PBEsol run on Ba2ZrSnO6 in P4/mmm, No. 123, under biaxial strain of +0.5% in the (001) plane finished: lattice parameter a = 4.195 Å, lattice parameter c = 8.255 Å, mass density = 6.635 g/cm3, ⟨dNN⟩ = 2.246 Å, shortest Sn–neighbor distance in the first coordination shell = 2.046 Å, d_max from Sn to its first coordination shell = 2.098 Å
PBE+D3(BJ) run on Sn4S5Se3 in P3m1, No. 156 finished: lattice parameter a = 3.729 Å, lattice parameter c = 23.64 Å, mass density = 5.086 g/cm3, ⟨dNN⟩ = 2.627 Å, shortest Se–neighbor distance in the first coordination shell = 2.695 Å, d_max from Se to its first coordination shell = 2.701 Å
PBEsol run on B3PSb2 in P3m1, +1% biaxial strain in the (0001) plane finished: lattice parameter a = 3.580 Å, lattice parameter c = 8.675 Å, mass density = 5.293 g/cm3, ⟨dNN⟩ = 2.112 Å, shortest B–neighbor distance in the first coordination shell = 1.935 Å, d_max from B to its first coordination shell = 2.283 Å
PBE+D3(BJ) run on TaSbI in P3m1, No. 156 finished: lattice parameter a = 3.648 Å, lattice parameter c = 6.696 Å, mass density = 9.247 g/cm3, ⟨dNN⟩ = 2.806 Å
r²SCAN run on fluorite-type AuIn2 finished: lattice parameter a = 6.570 Å, mass density = 9.992 g/cm3, ⟨dNN⟩ = 2.845 Å [lab value: a = 6.51 Å (CaF2 type), density 10.3 g/cm³]
PBE run on HfS2, sheet finished: lattice parameter a = 3.643 Å, ⟨dNN⟩ = 2.552 Å, thickness between the outermost atoms = 2.889 Å
PBE run on Ta3SbO10 in Pm, +2.25% uniaxial strain along [010] finished: lattice parameter a = 3.873 Å, length of lattice vector b = 3.964 Å, lattice parameter c = 13.15 Å, mass density = 6.784 g/cm3, ⟨dNN⟩ = 1.958 Å, shortest Sb–neighbor distance in the first coordination shell = 1.947 Å
PBEsol run on MoFeB2 in Pmc21, No. 26 finished: lattice parameter a = 2.975 Å, length of lattice vector b = 4.327 Å, lattice parameter c = 5.669 Å, mass density = 7.894 g/cm3, ⟨dNN⟩ = 1.987 Å, shortest Mo–neighbor distance in the first coordination shell = 2.254 Å
PBE run on TaSi7C8 in R3m, +1.6% uniaxial strain along [0001] finished: lattice parameter a = 3.121 Å, lattice parameter c = 63.28 Å, mass density = 4.421 g/cm3, ⟨dNN⟩ = 1.918 Å, shortest C–neighbor distance in the first coordination shell = 1.905 Å, d_max from C to its first coordination shell = 2.052 Å
rVV10 run on WMoTe4 in Pmma, No. 51, -0.5% uniaxial strain parallel to [001] finished: lattice parameter a = 14.25 Å, length of lattice vector b = 3.603 Å, lattice parameter c = 6.204 Å, mass density = 8.239 g/cm3, ⟨dNN⟩ = 2.763 Å, shortest Mo–neighbor distance in the first coordination shell = 2.764 Å
PBEsol run on InGa3P4 in Cm, +1.2% biaxial strain in the (100) plane finished: lattice parameter a = 12.94 Å, length of lattice vector b = 3.963 Å, lattice parameter c = 6.883 Å, mass density = 4.282 g/cm3, ⟨dNN⟩ = 2.379 Å, shortest P–neighbor distance in the first coordination shell = 2.344 Å
PBE run on Zr3NbTi4Si8 in Pmm2, No. 25 finished: lattice parameter a = 3.739 Å, length of lattice vector b = 7.641 Å, lattice parameter c = 9.013 Å, mass density = 5.047 g/cm3, ⟨dNN⟩ = 2.645 Å
PBEsol run on Pt7Ni in P2/m, No. 10, under biaxial strain of +1% in the (001) plane finished: lattice parameter a = 4.786 Å, length of lattice vector b = 2.772 Å, lattice parameter c = 8.999 Å, mass density = 20.14 g/cm3, ⟨dNN⟩ = 2.690 Å, shortest Ni–neighbor distance in the first coordination shell = 2.648 Å
PBEsol run on RuCo3GeSi3 in R3 finished: lattice parameter a = 6.348 Å, lattice parameter c = 7.924 Å, mass density = 7.832 g/cm3, ⟨dNN⟩ = 2.328 Å
PBEsol run on MgHfZr2 in Pmm2, No. 25 finished: lattice parameter a = 3.062 Å, length of lattice vector b = 5.179 Å, lattice parameter c = 5.515 Å, mass density = 7.315 g/cm3, ⟨dNN⟩ = 3.062 Å, shortest Zr–neighbor distance in the first coordination shell = 3.062 Å
r²SCAN run on Sc3CoC4 in Immm, No. 71, -1% uniaxial strain parallel to [100] finished: lattice parameter a = 3.406 Å, length of lattice vector b = 4.334 Å, lattice parameter c = 11.97 Å, mass density = 4.546 g/cm3, ⟨dNN⟩ = 1.870 Å, shortest Sc–neighbor distance in the first coordination shell = 2.361 Å [lab value: Sc3CoC4 (high-temperature orthorhombic, Immm): a = 3.395, b = 4.375, c = 11.997 Å (single crystal, 300 K, single-crystal X-ray diffraction, on the paper's own axes)]
PBE+D3(BJ) run on P4S3Se3 in Cm, No. 8, under biaxial strain of -1.2% in the (001) plane finished: lattice parameter a = 12.64 Å, length of lattice vector b = 3.439 Å, lattice parameter c = 8.972 Å, mass density = 3.893 g/cm3, ⟨dNN⟩ = 2.303 Å, shortest Se–neighbor distance in the first coordination shell = 2.323 Å
PBEsol run on MgSnN2 in P3m1, No. 156, at 12 gigapascals finished: lattice parameter a = 3.338 Å, lattice parameter c = 5.362 Å, mass density = 5.490 g/cm3, ⟨dNN⟩ = 1.999 Å
PBEsol run on Li2SbNbO6 in R-3, No. 148 finished: lattice parameter a = 5.151 Å, lattice parameter c = 13.75 Å, mass density = 5.115 g/cm3, ⟨dNN⟩ = 1.969 Å
PBEsol run on GeSi3O8 in Cmmm, No. 65 finished: lattice parameter a = 5.988 Å, length of lattice vector b = 6.034 Å, lattice parameter c = 5.466 Å, mass density = 4.790 g/cm3, ⟨dNN⟩ = 1.781 Å
PBE run on Pb2SnTiO6 in Pmm2, No. 25 finished: lattice parameter a = 4.034 Å, length of lattice vector b = 8.002 Å, lattice parameter c = 4.278 Å, mass density = 8.140 g/cm3, ⟨dNN⟩ = 2.065 Å
PBE+D3(BJ) run on 1T-PtSe2 in P-3m1 finished: lattice parameter a = 3.772 Å, lattice parameter c = 4.808 Å, mass density = 9.897 g/cm3, ⟨dNN⟩ = 2.527 Å, shortest Pt–neighbor distance in the first coordination shell = 2.527 Å, d_max from Pt to its first coordination shell = 2.527 Å [lab value: a = 3.724, c = 5.062 Å (trigonal, C6), density 9.53 g/cm³]
PBEsol run on TaNb3P4 in C2, No. 5, under biaxial strain of -3% in the (001) plane finished: lattice parameter a = 4.552 Å, length of lattice vector b = 10.94 Å, lattice parameter c = 4.756 Å, mass density = 8.181 g/cm3, ⟨dNN⟩ = 2.444 Å, shortest Nb–neighbor distance in the first coordination shell = 2.444 Å
PBE run on zinc-blende AlAs in F-43m, -2% uniaxial strain along [111] finished: lattice parameter a = 5.710 Å, mass density = 3.637 g/cm3, ⟨dNN⟩ = 2.457 Å, shortest Al–neighbor distance in the first coordination shell = 2.457 Å, d_max from Al to its first coordination shell = 2.478 Å, strain averaged over the two transverse directions = 0.413 % [lab value: unstrained AlAs (F-43m): a = 5.662 Å; unstrained AlAs (cubic, F-43m): density 3.731 g/cm³ (single crystal)]